Simulation summary

tetragonal KAgO (potassium silver oxide) (P4₂/mmc) was studied in r²SCAN, where its density equals 4.44 g/cc, its decomposition energy ΔEd (compound minus competing phases) equals 77 meV per atom and its cohesion energy equals 3.00 eV per atom. Experimentally, KAgO (tetragonal, I-4) has a density of 4.01 g/cm³ (directly measured density).

tetragonal SrSmNiO₄ (strontium samarium nickel oxide) (I4mm) was studied in GGA-PBE, where its density equals 6.77 g/cc, its decomposition energy ΔEd (compound minus competing phases) equals 14 meV per atom and its electronic density of states at the Fermi level N(EF) equals 0.18 per eV per atom.

Within r²SCAN, monoclinic Mg-Mn-Ga compound MgMnGa (P2₁/m) is found to have a net magnetization of 0.00 Bohr magnetons per atom.

Within derived from G0W0 with the Bethe-Salpeter equation (from r2SCAN), orthorhombic K₂O₂ (potassium oxide) (Immm) is found to have a theoretical optical bandgap mismatch relative to a target of 3.9 eV of 0.58 eV.

FeInO3 (R3m) was studied in r2SCAN+U+rVV10, where its V/N equals 11.7 Å3/atom. When FeInO3 (P63/mmc) is measured, the volume is 11.67 Å³/atom (296 K, diffraction).

Within r²SCAN, triclinic Tl₃MnFeS₄ (thallium manganese iron sulfide) (P1) is found to have a V/N of 26.9 Å3/atom.

CaMn3O6 (R3) was studied in r²SCAN, where its theoretical smallest valence-to-conduction band separation at the same k-point equals 0.87 eV.

tetragonal Pd-Hg-Zn compound Pd₆HgZn (P4/mmm) was studied in r²SCAN, where its B0 equals 161 GPa.

rhombohedral MgO₃Te (R3̄) was studied in vdW-DF3-opt2, where its net magnetization equals 0.00 Bohr magnetons per atom.

Within r²SCAN, hexagonal MgTiNbB₆ (magnesium titanium niobium boride) (P6̄m2) is found to have a V/N of 9.0 Å3/atom.

Within r²SCAN, tetragonal LiBeN (lithium beryllium nitride) (P4/nmm) is found to have a theoretical Eg of 4.47 eV.

Within GGA-PBE, orthorhombic Ta₃IrB₄ (tantalum iridium boride) (Pmmm) (spin polarisation off) is found to have an enthalpy of formation of -0.69 eV per atom.